1. wurtzite GaN (space group P63mc): r2SCAN0 (remark: without LO-TO splitting) highest phonon wavenumber at q = 0 (without LO–TO splitting) 732 cm⁻¹ [expt.: highest zone-centre phonon 692 cm⁻¹ (300 K, inelastic x-ray scattering)]
2. 2H-WSe₂ (space group P6₃/mmc, hexagonal): BLYP (remark: it relaxed far from the starting structure; without LO-TO splitting) highest phonon wavenumber at q = 0 (without LO–TO splitting) 281 cm⁻¹ [expt.: highest zone-centre phonon 310 cm⁻¹ (resonant Raman scattering)]